Simulation summary

HSE06 hybrid DFT run on ScAuAg [I4mm] finished: formation energy from the elements = -0.6 eV per atom
mBEEF run on W2AlC [P6_3/mmc], -0.75% (10-10) biaxial strain finished: volume per atom = 13 Å³ per atom
HSE06 hybrid DFT run on K2SrSnTe4 [I-42m], under uniaxial strain of +1.5% in the [100] direction finished: calculated energy band gap = 1.8 eV
rMS-RPBEl run on TiRh3 [Pm-3m], +1.5% uniaxial strain along [001] finished: volume per atom = 14 Å³ per atom; vs experiment: unstrained TiRh3 (Pm-3m): volume = 13.96 Å³/atom (diffraction)
DFT (PBEsol) run on SnPbTe2 [P4/mmm] finished: volume per atom = 32 Å³ per atom
PBEsol0 run on chalcopyrite MgSiN2, uniaxial [110] strain of +4.5%, laterally clamped finished: calculated energy band gap = 5.3 eV; vs experiment: unstrained MgSiN2 (Pna21): band gap = 5.6 eV (X-ray emission and absorption)
DFT (PBEsol) run on Cd4Hg2Se2TeS3 [C2] (remark: doubtful: it relaxed to a cell whose proportions differ from the given one's by over 8%) finished: volume per atom = 27 Å³ per atom
PET-MAD-S 1.6 (machine-learned potential) run on V3Te4 [P6_3/m] finished: volume per atom = 23 Å³ per atom; vs experiment: V3Te4 (C2/m): volume = 22.29 Å³/atom (diffraction)
LAK run on NiAs-type MgSe, +2% (0001) biaxial strain finished: volume per atom = 21 Å³ per atom
DFT (PBEsol) run on CsC2N2Br [R-3m] finished: lowest optical phonon frequency at Γ (imaginary shown as negative) = -90.70 cm^-1, average ε∞ = 2.205, static refractive index n(0) averaged over directions = 1.485, birefringence n∥ − n⊥ relative to the optic axis = 0.390
DFT (PBEsol) run on Pb2WO5 [C2/c] finished: volume per atom = 15 Å³ per atom
HSEsol run on BaPd2Ga [R-3m] finished: calculated energy band gap = 0.0 eV
PBEsol+U run on MgBe2ZnSe2S2 [P2] finished: bulk modulus B0 = 73 GPa
r2SCAN meta-GGA run on L12 Ni3Fe [Pm-3m], +1.2% biaxial strain in the (001) plane finished: density of states within about 0.2 eV of the Fermi energy = 0.593 states/eV per atom, average Fermi velocity = 3.849 10⁵ m/s, spin polarization around the Fermi energy = -54.73 %, maximum local spin moment = 3.225 μ_B, strain energy = 2.724 meV/atom, average of the two in-plane principal stresses (tension taken as positive) = 3.221 GPa; vs experiment: unstrained Ni3Fe (Cu3Au type, Pm-3m): ordered moment = 2.97 μB (for Fe, ordered, neutron diffraction)
optB88-vdW run on SrPbCu2O2S2 [P3m1] finished: density of states within about 0.2 eV of the Fermi energy = 0.833 states/eV per atom
PET-OMat-S (machine-learned potential) run on Ag2InBSe4 [I-4] finished: G_VRH = 17.42 GPa, polycrystalline Young's modulus (Hill) = 47.15 GPa, stiffness matrix element C11 = 73.41 GPa, stiffness matrix element C12 = 44.34 GPa, stiffness matrix element C13 = 45.46 GPa, stiffness matrix element C33 = 66.59 GPa